DFT results

| Crystal | Space group | System | Functional | Remark | Result | experimental value |
|---|---|---|---|---|---|---|
| NbWSi4 | C2/m | (100) surface, 16.1 Å film | GGA-PBE | - | vacuum work function 4.27 eV | - |
| GST (Ge$_2$Sb$_2$Te$_5$) | Cm | (010)-oriented surface, slab thickness = 12.0 Å | GGA-PBEsol | - | calculated bandgap 0.33 eV | bulk Ge2Sb2Te5 (hexagonal): optical gap 0.5 eV (indirect, r = 2, approximate, Tauc plot) |
| GaMn$_3$(0001) | P6$_3$/mmc | slab thickness = 8.1 Å | PET-OMat-S (machine-learned potential) | - | surface energy per unit area 1.66 J m⁻² | - |
| Nb$_2$CP | P6$_3$/mmc | neutral P antisite on the C site, 32-atom cell, μ$_i$ = μ$_i$(pure element) | SCAN | doubtful: it includes the strain energy of another functional's geometry | ΔE$_f$ 0.96 eV | - |
| Pt$_2$Th | Fd$\bar{3}$m | Lu atom occupying a Th lattice site, sublattice concentration 1/8 | GGA-PBEsol | - | substitutional energy -0.46 eV | - |
| 1T-SnSe2 | P-3m1 | - | PBE+D3(BJ) | - | volume 25.5 Å³/atom | volume 25.73 Å³/atom (diffraction) |
| VBiC$_2$ | P3m1 | - | vdW-DF-C09 | - | volume 15.7 Å³/atom | - |
| diamond cubic tin(111) | - | H-terminated 11.3 Å slab | GGA-PBE | - | VBM depth below vacuum 4.38 eV | - |
| Al$_3$Sc$_4$YN$_8$ | Pm | - | GGA-PBEsol | - | D$_{calc}$ 4.526 g/cm3; nearest-neighbor distance averaged over all atoms 2.141 Å; lattice parameter along the a axis 5.395 Å; b-axis length 3.100 Å; unit cell dimension c 10.27 Å; ∠(a, c) of the conventional cell 99.49 degrees | - |
| BiBa$_2$Sb$_2$(001) | Immm | slab thickness = 10.0 Å | GGA-PBEsol | - | nearest-neighbor distance averaged over all atoms 3.294 Å; film thickness measured between the outermost atomic centers 8.706 Å; minimum interatomic distance 3.148 Å | - |
| AlFeLa$_2$O$_6$ | R$\bar{3}$ | neutral vacancy on the Al sublattice, 40-atom supercell | GGA-PBEsol | doubtful | density of states N(E) averaged over approximately E$_F$ ± 0.4 eV 0.326 states/eV per atom; degree of spin polarisation around E$_F$ -93.79 %; total magnetization of the cell 6.998 Bohr magnetons; maximum local spin moment 1.468 Bohr magnetons | - |
| BeLiAs | P4/nmm | Ge atom occupying an As lattice site, sublattice concentration 1/8 | GGA-PBE | - | calculated max. energy gap near E$_F$ 0.724 eV; calculated energy gap between occupied and unoccupied states 0.000 eV | - |